First-principles data

[r2SCAN meta-GGA] BeSiO₃ in Ibam: density = 2.47 g/cc, E_coh = 6.34 eV atom⁻¹
[r2SCAN meta-GGA] TaCo₂Ir in P4/mmm: density = 15.67 g/cc, ΔE vs. competing phases = 11 meV atom⁻¹, E_coh = 6.45 eV atom⁻¹, electronic density of states at the Fermi level N(EF) = 0.56 per eV per atom
[r2SCAN meta-GGA] FeCr₄S₈ in F4̄3m: volume = 18 Å^3/atom
[r2SCAN meta-GGA] K₂Ni₂O₃ in I4/mmm: heat of formation = -1.0 eV atom⁻¹
[r2SCAN+rVV10] NaCuFe2Se4 in I-4: density = 4.62 g/cc, ΔE vs. competing phases = 68 meV atom⁻¹, E_coh = 3.74 eV atom⁻¹
[HSE06 hybrid DFT] LiBaTeF in P4/nmm: calculated energy gap = 3.4 eV
[r2SCAN meta-GGA] V₃Re₃Os₂B₄ in Pm: volume = 11 Å^3/atom
[r2SCAN+D4] Ge2As2Te5 in P-3m1: heat of formation = 0.0 eV atom⁻¹
[r2SCAN meta-GGA] LiLuAu₂Cl₆ in P1̄: magnetic moment per atom = 0.0 μB/atom
[HSE06 hybrid DFT] NaMnF₄ in C2/c: calculated energy gap = 4.6 eV
[r2SCAN meta-GGA] Lu₂CuRuO₆ in P2₁/c: magnetic moment per atom = 0.0 μB/atom
[DFT (PBE)] Cs₂SrV₄O₁₂ in P4/mmm: volume = 19 Å^3/atom; vs lab value: volume 18.40 Å³/atom (diffraction)
[HSE06 hybrid DFT] BaLu2ZnO5 in Immm: heat of formation = -2.9 eV atom⁻¹
[r2SCAN meta-GGA] ScNi₄B in P6/mmm: calculated energy gap = 0.0 eV
[r2SCAN+U] Na2NiTcO4 in P2/m (remark: the magnetic order is undecided): largest atomic magnetic moment = 1.69 μB, saturation magnetization = 0.00 T, FM stabilisation energy against the most favourable competing order = -37 meV per magnetic atom
[r2SCAN meta-GGA] cesium selenide (Cs₂Se) in Pnma: volume = 45 Å^3/atom